Calculated properties

* Sr4CuAuAs2 (I4mm): DFT (r2SCAN) mean atomic volume 28 Å^3/atom
* Sc3PtNi2 (P4/mmm): DFT (r2SCAN) mean atomic volume 16 Å^3/atom
* orthorhombic Cu$_{2}$GeSe$_{3}$: DFT (PBEsol) mean atomic volume 21 Å^3/atom; vs experiment: Cu2GeSe3 (Cc): volume = 21.48 Å³/atom (293 K, diffraction)
* ordered Zr$_{0.5}$Ti$_{0.5}$Se$_{2}$ (P2/m), -2% uniaxial strain along [010]: rVV10 mean atomic volume 24 Å^3/atom; vs experiment: unstrained Zr0.5Ti0.5Se2 (P2/m): volume = 23.13 Å³/atom (diffraction)
* AgGa$_{4}$Zn$_{5}$ (R$\bar{3}$m): DFT (r2SCAN) mean atomic volume 16 Å^3/atom
* YNbSe4 (I41/a), at 6 GPa: SevenNet-l3i5 (machine-learned potential) (remark: doubtful: it relaxed to a cell whose proportions differ from the given one's by over 8%) mean atomic volume 23 Å^3/atom
* Al$_{5}$Ti$_{2}$ (R$\bar{3}$m): EAM (force field) mean atomic volume 17 Å^3/atom
* Ni$_{2}$RuSi$_{5}$Ti$_{2}$ (I4mm), I4mm order with 69% unlike pairs: DFT (r2SCAN) mean atomic volume 13 Å^3/atom
* WAl5 (R32), -2% biaxial strain in the (10-10) plane: r2SCAN+SOC mean atomic volume 15 Å^3/atom
* Ge$_{4}$Ni$_{2}$Pt (R$\bar{3}$m): MACE-MPA-0 (machine-learned potential) mean atomic volume 16 Å^3/atom
* Ga2B5As2Sb5 (R3m): DFT (PBEsol) mean atomic volume 19 Å^3/atom
* AlCoNiTi (P4$_{2}$/mmc): EAM (force field) mean atomic volume 14 Å^3/atom
* Ga$_{2}$Se$_{2}$Te (R3m): rVV10 mean atomic volume 25 Å^3/atom; vs experiment: Ga2Se2Te (I41md): volume = 28.26 Å³/atom (diffraction)
* Pb5Ge2Sn3 (Imm2): PET-MAD-S 1.6 (machine-learned potential) mean atomic volume 36 Å^3/atom
* Al$_{4}$O$_{12}$Ti$_{2}$Zr (R$\bar{3}$), +3% uniaxial strain along [11-20]: rigid-ion Morse (force field) mean atomic volume 10 Å^3/atom
* rock-salt NiO: DFT (PBEsol) (remark: not the ground state; doubtful) mean atomic volume 9 Å^3/atom; vs experiment: volume = 9.11 Å³/atom (diffraction)